DFT results

formula; space group; system; functional; computed smallest direct gap [eV]; experiment
cadmium telluride; -; (110) surface, 4.7 Å film; PBE0@PBE; 3.356; bulk CdTe (F-43m): band gap 1.44 eV (298 K)
BAlP₂; R3m; (112̄0) surface, 5.3 Å film; HSE06 hybrid DFT; 1.427; -
KMgSb; P63mc; (10-10) surface, 8.3 Å film; PBE0@PBE; 1.958; -
gallium phosphide; -; -; GLLB-SC; 2.651; smallest direct gap 2.77 eV (E0 transition)
monoclinic ZrO2; P21/c; -; PBE0@PBE; 6.385; smallest direct gap 5.3 eV (monoclinic, electron energy loss spectroscopy)
ordered SnS₁.₅Se₀.₅; C2/m; ultrathin sheet, 1 layer; HSE06@PBE; 1.950; -
monoclinic gallium(III) oxide; -; -; WC; 1.903; smallest direct gap 4.9 eV (β, ARPES)
SnCdSeTe; R3m; (11-20) surface, 6.4 Å film; r2SCAN meta-GGA; 1.786; -
galena (lead(II) sulfide); -; (110) surface, 12.5 Å film; HSE06 hybrid DFT; 1.601; bulk PbS (rocksalt, Fm-3m): smallest direct gap 0.41 eV (300 K, direct)
Ga₂In₄TeSe₅; Cm; ultrathin sheet, 2 layers; PBE+D4; 0.968; -
PbBrI; R3m; ultrathin sheet, 3 layers; vdW-DF-cx; 2.364; -
Cd2SeTe; P3m1; (11-20) surface, 4.5 Å film; r2SCAN meta-GGA; 2.522; -
Sn₂HfS₄Se₂; Cm; ultrathin sheet, 2 layers; DFT-LDA; 0.974; -
ε-indium monoselenide; -; ultrathin sheet, 2 layers; HSEsol; 1.787; InSe (P-6m2): optical gap 1.9 eV (film, 2 layers, 300 K, photoluminescence)
SnPbSeTe; R3m; (112̄0) surface, 8.8 Å film; DFT-LDA; 0.793; -
MgTe; -; (11-20) film, about 9 Å thick, with S for the outermost Te; LAK; 3.549; -
cubic barium yttrium tantalate; -; (110) surface, 6.0 Å film; DFT (PBEsol); 2.324; bulk Ba2YTaO6 (Fm-3m): band gap 4.6 eV (powder, diffuse reflectance)
boron phosphide; P6₃/mmc; ultrathin sheet, 4 layers; DFT-LDA; 0.169; BP (F-43m): smallest direct gap 4.25 eV (film, photo- and electroreflectance)
Al₂GaP₂N; Imm2; (100) surface, 3.6 Å film; DFT (PBEsol); 1.227; -
2H-WSSe; -; ultrathin sheet, 2 layers; DFT (PBE); 1.159; WSSe (alloy, P63/mmc): optical gap 1.77 eV (1 layer, micro-photoluminescence peak)
ordered Bi₂S₁.₅Te₁.₅; C2/m; ultrathin sheet, 1 layer; r2SCAN+D4; 0.998; bulk Bi2S1.5Te1.5 (alloy, R-3m): band gap 0.2 eV (ARPES at 10-80 K)
MgO; Fm-3m; (110) surface, 7.5 Å film; PBEsol+D3(BJ); 1.904; bulk MgO (rock-salt, Fm-3m): band gap 7.8 eV (approximate)
GeSiN₂O; Cm; (010) surface, 9.0 Å film; HSE06 hybrid DFT; 3.283; -
InCu₂AlO₄; P3̄m1; (112̄0) surface, 6.2 Å film; HSEsol; 1.690; -